Simulation summary

compound; space group; system; measured; theory; remark; result
LiMnVF6; P312; -; LiMnVF6 (trigonal, LiMnGaF6 type, P321): density = 3.705 g/cm³ (X-ray density); PBE; -; "D_calc 3.62 g/cm^3; ΔE vs. competing phases 26 meV/atom; atomisation energy per atom 4.67 eV/atom"
trigonal BaPtTeO₆; #149; -; -; r2SCAN; -; atomic volume 16 Å³/atom
monoclinic CsBaTa₂S₆; #11; -; -; r2SCAN; -; "D_calc 5.27 g/cm^3; ΔE vs. competing phases -1 meV/atom; atomisation energy per atom 5.23 eV/atom; total DOS at the Fermi energy 0.09 per eV per atom"
tetragonal Cr₂CoAl₂Si₄; #139; -; -; r2SCAN; -; formation enthalpy -0.3 eV/atom
rhombohedral Mg₃Fe₃O₈; #166; -; -; r2SCAN+U; the magnetic order is undecided; "largest site-resolved magnetic moment 3.74 μ_B; magnetization 0.48 T; abs(P(EF)) 99 %; energetic preference for ferromagnetism over the lowest-lying alternative ordering -66 meV per magnetic atom"
cubic BaMg₂F₆; #225; -; -; HSE06; -; theoretical electronic band gap 9.6 eV
orthorhombic Cs₂CrO₄; #63; -; Cs2CrO4 (Pnma): formation enthalpy = -341.57 kcal/mol (298 K); r2SCAN; -; formation enthalpy -2.1 eV/atom
rhombohedral ZnCr₂F₁₂; #148; -; -; r2SCAN+U; -; "energy required to liberate one F₂ molecule 0.96 eV per molecule; mass of F₂ liberated in step 1 per unit mass of starting material 4.8 %"
tetragonal LiCd₂AlS₄; #121; -; -; r2SCAN; -; high-frequency dielectric constant ε∞ (r2SCAN) 4.68
rhombohedral ordered Mg₀.₅Zn₀.₅CN₂; #166; -; -; HSE06; -; "theoretical direct gap Eg^dir 4.42 eV; D_calc 3.25 g/cm^3"
alpha-MoSi₂; #139; -; volume = 13.42 Å³/atom (diffraction); PBE; -; atomic volume 14 Å³/atom
trigonal Ni₂TeO₆; #149; -; -; r2SCAN+U; -; atomic volume 10 Å³/atom
tetragonal Cs₂NbOBr₅; #129; -; -; G₀W₀@r2SCAN; -; "minimum direct G0W0 band gap (r2SCAN starting point) 3.93 eV; ΔEg (direct minus fundamental, G0W0 from r²SCAN) 0.00 eV"
trigonal Bi₂Ge₂Te₂Se₃; #164; -; -; r2SCAN+D4; -; atomic volume 29 Å³/atom
cubic FrAt; #221; -; -; r2SCAN+rVV10; -; magnetic moment per atom 0.0 μ_B/atom
θ-Ni₂Si; #194; -; -; r2SCAN; -; mismatch between the occupied Ni d states and those of Pd 0.23 eV
CsLaCu2S4; Pc; -; -; HSE06; -; theoretical direct gap Eg^dir 2.31 eV
rhombohedral Ti₃B₂C₂; #166; -; -; r2SCAN+rVV10; -; magnetic moment per atom 0.0 μ_B/atom
BiCrO3; Pnma; -; BiCrO3 (perovskite, C2/c): density = 8.715 g/cm³ (from unit-cell volume); r2SCAN+U; -; "D_calc 8.35 g/cm^3; ΔE vs. competing phases 57 meV/atom"
tetragonal Rb₂CrCl₄; #136; -; Rb2CrCl4 (phase not stated): density = 2.91 g/cm³; r2SCAN+rVV10; -; "D_calc 2.70 g/cm^3; ΔE vs. competing phases 76 meV/atom; atomisation energy per atom 3.43 eV/atom"
CaVF5; C2/c; element: V; -; r2SCAN+U (U by linear response); -; r2SCAN+U band gap (on-site term only, from r2SCAN linear response) 5.03 eV
rhombohedral SbBr₃; #148; spin polarization neglected; SbBr3 (phase not stated): formation enthalpy = -0.661 eV/atom; r2SCAN+rVV10; -; formation enthalpy -0.6 eV/atom
triclinic Sr₂CoTcO₆; #2; -; -; r2SCAN+U; -; atomic volume 12 Å³/atom
BeMnSe2; I-42d; -; -; r2SCAN+rVV10; -; magnetic moment per atom 0.0 μ_B/atom